DFT results

SnF4 (I4/mmm) was studied in r2SCAN+D3(BJ), where its computed VBM–CBM gap equals 4.06 eV.
Within LAK, a vanadium-on-molybdenum substitution in tetragonal MoWO₆ (P4mm) (substituted fraction x = 1/4) (remark: doubtful: it includes the strain energy of another functional's geometry) is found to have a substitution energy E_sub of 0.95 eV.
A neutral Ge vacancy (next to 4 Si) in SnSi4Ge5 (I-4) (40-atom cell, from the pure elements) was studied in PBEsol, where its E_f equals 3.41 eV.
rhombohedral InAl₄Sb₅ (R3m) was studied in PET-OMat-S (machine-learned potential), where its softest optical mode frequency at q = 0 (negative if unstable) equals 29.27 cm^-1.
Within r2SCAN+D3(BJ)-ATM, rhombohedral Mg₃ZnSn₂O₈ (R-3m) is found to have a bulk modulus B of 165 GPa.
Within LDA, S substituting for As in SrCu2As2 (P-3m1) (16.7% S) is found to have a density of states N(E) averaged over approximately EF ± 0.4 eV of 0.608 states/eV per atom.
A vanadium-on-tin substitution (site 2 of 2) in tetragonal Cu₄CdZnSn₂S₈ (P-42m) (substituted fraction x = 1/4) was studied in PBEsol, where its unit-cell parameter a equals 5.429 angstrom, its cell length c equals 10.71 angstrom, its avg. dopant–NN distance (4 neighbors) equals 2.249 angstrom and its ΔV/V (per-atom volumes) equals -2.069 %.
cubic NaAg₃I₄ (P-43m) was studied in r2SCAN (remark: doubtful: it includes the strain energy of another functional's geometry), where its ΔH_mix relative to AgI (F-43m) and NaI (F-43m) equals 6.479 meV per atom.
the (11-20) CuPt-ordered InGaSb₂ surface (9.1 Å thick layer) was studied in PBE+D3, where its computed direct band gap equals 0.785 eV. Experimentally, bulk Ga0.5In0.5Sb (alloy, F-43m) has a band gap of 0.34 eV.
A neutral H interstitial in GeSi11 (P3m1) (48-atom cell, Si-rich) was studied in PET-OMat-S (machine-learned potential), where its E_f equals 1.41 eV.
Within PBE, an atomically thin sheet of Mo₄TeSeS₆ is found to have a computed VBM–CBM gap of 1.52 eV.
Within r2SCAN, a sheet of WSSe (P3m1) (4 layers) (remark: doubtful: the gap is so narrow that the bands may be crossed or inverted) is found to have a computed direct band gap of 0.662 eV. Measurements on WSSe (alloy, P63/mmc) find an optical gap of 1.77 eV (1 layer, micro-photoluminescence peak).
cubic magnesia (MgO) (Fm-3m) was studied in PBEsol+D3, where its cell volume per atom equals 9.2 Å^3/atom. In the lab, it shows a volume of 9.28 Å³/atom (77 K, diffraction).
A neutral native hydrogen interstitial (Hᵢ) in tetragonal anhydrous lithium hydroxide (LiOH) (P4/nmm) (48-atom supercell) was studied in PBE+D3(BJ) (remark: doubtful: the cell isn't fully relaxed), where its computed widest DOS gap near the Fermi level EF equals 3.940 eV and its computed occupied-unoccupied gap equals 0.000 eV.
the (10-10) hexagonal Pd₆Ge₂Si surface (P-62m) (17.4 Å thick layer) was studied in PBE, where its vacuum work function equals 4.63 eV.
The (11-20) surface of Zn3SSeTe (P3m1) (8.1 Å film) was studied in PBE+D3(BJ) (remark: doubtful: it includes the strain energy of another functional's geometry), where its specific surface energy equals 0.44 J m-2.
Within PBE, a neutral vacancy on the oxygen sublattice (V_O) (site 4 of 6) in monoclinic Ga₃AlO₆ (Cm) (30-atom supercell) (remark: doubtful: the result may have an error that comes from the set-up or the analysis) is found to have an average nearest-neighbor outward relaxation at the defect site of -0.085 angstrom.
Within SevenNet-0 (machine-learned potential), a neutral vacancy on the potassium sublattice (V_K) (8-fold site) in orthorhombic dipotassium monofluorophosphate (K₂PO₃F) (Pnma) (28-atom supercell, referenced to the pure elements) is found to have an E_f of 3.98 eV.
Within PBEsol, the (010) monoclinic MoAg surface (P2₁/m) (6.1 Å thick layer) is found to have a specific surface energy of 2.18 J m-2.
Within PBE, a neutral native bromine interstitial (Brᵢ) in tetragonal KNaBr₂F₈ (I422) (24-atom supercell) is found to have a maximum atomic displacement in the host lattice of 1.351 angstrom.
monoclinic In₅Ga₂P₇ (Cm) was studied in rSCAN, where its computed widest DOS gap near the Fermi level EF equals 1.228 eV and its computed occupied-unoccupied gap equals 1.228 eV.
the (11-20) rhombohedral InBP₂ surface (R3m) (3.6 Å thick layer) was studied in LDA (remark: doubtful: it includes the strain energy of another functional's geometry), where its specific surface energy equals 0.34 J m-2.
Within PBE, the (110) orthorhombic HfReS₂Te₂ surface (Imm2) (5.3 Å thick layer) is found to have an ionization energy of 5.08 eV.
Within RPBE+D3, the (11-20) wurtzite gallium(III) phosphide surface (3.8 Å thick layer) is found to have an ionization energy of 5.74 eV. In the lab, GaP (F-43m) shows an ionisation energy of 6 eV (approximate).